Computed values

CuZnInSe3 (Cm, no. 8) | MACE-MPA-0+D3(BJ) (machine-learned potential) | shear modulus (Hill average): 21.02 GPa | Young's modulus (Hill average): 56.67 GPa | Poisson's ratio (Hill average): 0.348 | longitudinal speed of sound in a polycrystal: 4.019 km/s | transverse speed of sound in a polycrystal: 1.941 km/s | elastic Debye temperature: 225.7 K; vs experiment: CuZnInSe3 (alloy, F-43m): Debye temperature 223 K (calorimetric, fit of Cp/T against T² below 6 K)